DFT results

| Crystal | Symmetry | Case | lab value | Method | Calculated band gap [eV] |
|---|---|---|---|---|---|
| CsCl-type AlCo | - | at 12 GPa | AlCo (Pm-3m) at ambient pressure: band gap = 0 eV (metallic, no gap) | DFT-PBEsol | 0.00 |
| spinel GeMg2O4 | - | +2.25% biaxial strain in the (001) plane | GeMg2O4 (spinel, Fd-3m): optical gap = 5.1 eV (film, spectroscopic ellipsometry) | DFT-r2SCAN | 3.82 |
| bcc Mo | - | -0.8% biaxial strain in the (001) plane | unstrained Mo (Im-3m): band gap = 0 eV (a metal, no gap) | PW91 | 0.00 |
| stishovite (O2Si) | - | +2% uniaxial strain along [100] | unstrained O2Si (P42/mnm): optical gap = 8.75 eV (single crystal, 290 K, optical absorption threshold) | B3LYP | 7.87 |
| rock salt MgS | Fm-3m, #225 | at 10 GPa | - | HSE06@PBE | 4.13 |
| hexagonal B2Re | - | at 12 GPa | - | revPBE | 0.00 |
| TaW2 | I4/mmm | - | - | DFT-PBE | 0.00 |
| GeSi3 | P3m1, #156 | +1.6% biaxial strain in the (0001) plane | - | DFT-HSE06 | 1.14 |
| zinc blende CdTe | - | +3% biaxial strain in the (001) plane | unstrained CdTe (cubic, F-43m): band gap = 1.45 eV | DFT-PBEsol | 0.48 |
| AlN2Sc | P3m1, #156 | - | - | DFT-HSE06 | 4.52 |
| half-Heusler LiZnAs | F-43m | - | band gap = 1.5 eV (direct) | HSE06@PBE | 1.55 |
| zinc-blende ZnS | F-43m | -0.8% biaxial strain in the (001) plane | unstrained ZnS (sphalerite, F-43m): band gap = 3.54 eV (298 K) | PBE0@PBE | 4.18 |
| ClO3Rb | R3m, #160 | - | - | B3LYP | 7.31 |
| ZnSiN2 | P3m1 | -1% biaxial strain in the (10-10) plane | - | DFT-HSE06 | 2.06 |
| layered CoLiO2 | R-3m, #166 | - | - | DFT-HSE06 | 4.20 |
| bcc Rb | - | at 1.5 GPa | Rb (Im-3m) at ambient pressure: band gap = 0 eV (a metal, no gap) | DFT-r2SCAN | 0.00 |
| Au2S | Pn-3m, #224 | - | - | GW (G0W0 from LDA) | 2.79 |
| PbF2 | Fm-3m | at 5 GPa | PbF2 (CaF2 type, Fm-3m) at ambient pressure: band gap = 5.0 eV (approximate) | DFT-PBE | 4.31 |
| zeta′-Au5Sn | - | +1.6% uniaxial strain along [0001] | unstrained Au5Sn (R32): band gap = 0 eV (a metal, no gap) | rev-vdW-DF2 | 0.00 |
| alpha-Ca | - | +3% shear strain between [001] and [110] | unstrained Ca (fcc, Fm-3m): band gap = 0 eV (a metal, no gap) | DFT-PBEsol | 0.00 |
| tetragonal ClLaO | P4/nmm, #129 | - | - | WC | 3.98 |
| brucite (H2MgO2) | - | - | - | GW (G0W0 from PBE) | 7.47 |
| CNNaO | R3m, #160 | at 5 GPa | - | HSE06@PBE | 6.11 |
| Cs2TiCl6 | Fm-3m | - | Cs2TiCl6 (Fm-3m): optical gap = 2.54 eV (film, optical absorption onset) | PBE0 | 4.34 |